r²SCAN gives Cr3Te4 [R-3] (keeping the Cr3Se4 lattice) (remark: doubtful: the average over energy may be far from the value at the Fermi level itself, and can even change the other way) a DOS near EF (about ±0.4 eV) of 0.559 states/eV per atom.

HSE predicts that Ni5Pt3Ge3Si5 [Cm] (9 GPa) has a DOS near EF (about ±0.4 eV) of 0.218 states/eV per atom.

GGA-PBEsol gives paramelaconite (Cu4O3) (-0.8% isotropic strain within the (110) plane) a DOS near EF (about ±0.4 eV) of 0.442 states/eV per atom, a spin polarisation near the Fermi level of 3.23 % and a largest local spin magnetic moment μ_spin of 0.258 μB. When unstrained Cu4O3 (I41/amd) is measured, the ordered moment is 0.46 μB (single crystal, for Cu, single-crystal neutron diffraction).

optB88-vdW predicts that Pd8Si2Bi [C2/m] has a DOS near EF (about ±0.4 eV) of 0.399 states/eV per atom.

HSE predicts that Ni3Fe8Mn [Pmmm] (10 GPa) has a DOS near EF (about ±0.4 eV) of 0.253 states/eV per atom, a spin polarisation near the Fermi level of -7.29 % and a largest local spin magnetic moment μ_spin of 3.841 μB.

rev-vdW-DF2 predicts that V2Zr3Se10 [C2/m] has a DOS near EF (about ±0.4 eV) of 0.446 states/eV per atom, a spin polarisation near the Fermi level of 46.41 % and a largest local spin magnetic moment μ_spin of 1.136 μB.

LDA gives Ga8CoLa2 [P4/mmm] (+2% uniaxial deformation along [100]) a DOS near EF (about ±0.4 eV) of 0.441 states/eV per atom.

r2SCAN+rVV10 predicts that ScGe3BiTe6 [R3m] (remark: doubtful: the average over energy may be far from the value at the Fermi level itself, and can even change the other way) has a DOS near EF (about ±0.4 eV) of 0.345 states/eV per atom.

PBEsol+SOC predicts that FeKO3 [Pm-3m] (uud state) has a DOS near EF (about ±0.4 eV) of 0.612 states/eV per atom, a largest local spin magnetic moment μ_spin of 2.402 μB, a maximum absolute site-resolved orbital moment m_orb of 0.004 μB and an energy relative to the FM-initialized state of 151.3 meV per Fe atom.

TASK predicts that Ta4IrCu3Al4 [Amm2] (at 10 GPa) has a DOS near EF (about ±0.4 eV) of 0.462 states/eV per atom.

GGA-PBEsol gives Sr2YScAu4Zn4 [C2/m] a DOS near EF (about ±0.4 eV) of 0.675 states/eV per atom.

GGA-PBEsol gives Pt5CrP [P4/mmm] (uud state) a DOS near EF (about ±0.4 eV) of 0.789 states/eV per atom, a spin polarisation near the Fermi level of 21.29 %, a largest local spin magnetic moment μ_spin of 2.952 μB and a total energy with respect to the solution started from parallel spins of 82.93 meV per Cr atom.

GGA-PBEsol predicts that Ir3Co13 [Cmm2] has a DOS near EF (about ±0.4 eV) of 1.166 states/eV per atom, a spin polarisation near the Fermi level of -17.18 % and a largest local spin magnetic moment μ_spin of 1.714 μB.

SCAN+rVV10 gives Cr6SnSi [P3] a DOS near EF (about ±0.4 eV) of 0.786 states/eV per atom.

TPSS gives Pt8La2P [Amm2] a DOS near EF (about ±0.4 eV) of 0.455 states/eV per atom.

r2SCAN-L gives Sb2AsTe [C2/m] a DOS near EF (about ±0.4 eV) of 0.579 states/eV per atom.

PBEsol+SOC gives Cu9Mn2Sb [P4/mmm] (1.5 GPa) a DOS near EF (about ±0.4 eV) of 0.537 states/eV per atom, a largest local spin magnetic moment μ_spin of 3.628 μB and a maximum absolute site-resolved orbital moment m_orb of 0.012 μB.

HSE predicts that FeCaSrBaS6 [P42/mmc] has a DOS near EF (about ±0.4 eV) of 0.276 states/eV per atom, a spin polarisation near the Fermi level of -39.81 % and a largest local spin magnetic moment μ_spin of 2.917 μB.

GGA-PBEsol predicts that Al4NiCo5WTi [Pmmm] has a DOS near EF (about ±0.4 eV) of 0.737 states/eV per atom.

HSE predicts that Y6AsS4 [Cmcm] has a DOS near EF (about ±0.4 eV) of 0.451 states/eV per atom.

r²SCAN predicts that RuIr3O8 [R-3] has a DOS near EF (about ±0.4 eV) of 0.606 states/eV per atom.

r²SCAN gives Pd9CoFe2 [P4/mmm] (+4.5% shear deformation between [001] and [100]) a DOS near EF (about ±0.4 eV) of 0.772 states/eV per atom, a spin polarisation near the Fermi level of -49.71 % and a largest local spin magnetic moment μ_spin of 3.478 μB.

LDA predicts that GaNi9Sc2 [P4/mmm] has a DOS near EF (about ±0.4 eV) of 1.002 states/eV per atom, a spin polarisation near the Fermi level of -8.50 % and a largest local spin magnetic moment μ_spin of 0.151 μB.

HSE12s gives ordered Hf0.5Zr0.5Pt6In [I4/mmm] (+3% isotropic strain within the (110) plane) a DOS near EF (about ±0.4 eV) of 0.362 states/eV per atom, an elastic strain energy of 18.58 meV atom⁻¹ and a mean biaxial stress (tension positive) of 6.017 GPa.

SOGGA gives Ni5PdCo3Fe3 [Pmm2] (4 GPa) a DOS near EF (about ±0.4 eV) of 0.841 states/eV per atom, a spin polarisation near the Fermi level of -50.33 % and a largest local spin magnetic moment μ_spin of 2.815 μB.

r²SCAN predicts that Pd12AuSn3 [P4/mmm] (+2% uniaxial strain along [001], other dimensions held) has a DOS near EF (about ±0.4 eV) of 0.711 states/eV per atom, an elastic strain energy of 3.937 meV atom⁻¹ and a σ (uniaxial, tension positive) of 3.882 GPa.

LDA gives ordered PtSe1.2Te0.8 [P-3m1] a DOS near EF (about ±0.4 eV) of 0.384 states/eV per atom.

GGA-PBEsol gives Nb7W5 [Cmmm] a DOS near EF (about ±0.4 eV) of 0.810 states/eV per atom.

r²SCAN predicts that Cu5MgS3Te3 [P3m1] has a DOS near EF (about ±0.4 eV) of 0.686 states/eV per atom.

r²SCAN predicts that CdV4O10 [Amm2] (+0.75% uniaxial deformation along [001]) has a DOS near EF (about ±0.4 eV) of 0.207 states/eV per atom, a spin polarisation near the Fermi level of 87.88 %, a largest local spin magnetic moment μ_spin of 0.699 μB, an elastic strain energy of 0.122 meV atom⁻¹ and a σ (uniaxial, tension positive) of 0.402 GPa.

HSE gives Ni4AgSe8 [F-43m] (+2.4% uniaxial strain along [111], other dimensions held) a DOS near EF (about ±0.4 eV) of 0.425 states/eV per atom, an elastic strain energy of 3.598 meV atom⁻¹ and a σ (uniaxial, tension positive) of 2.350 GPa.

GGA-PBEsol predicts that Cd2Co2AuRhTa2 [P-4m2] (+2% isotropic strain within the (110) plane) has a DOS near EF (about ±0.4 eV) of 0.639 states/eV per atom, a spin polarisation near the Fermi level of 1.10 %, a largest local spin magnetic moment μ_spin of 1.023 μB, an elastic strain energy of 11.85 meV atom⁻¹ and a mean biaxial stress (tension positive) of 6.309 GPa.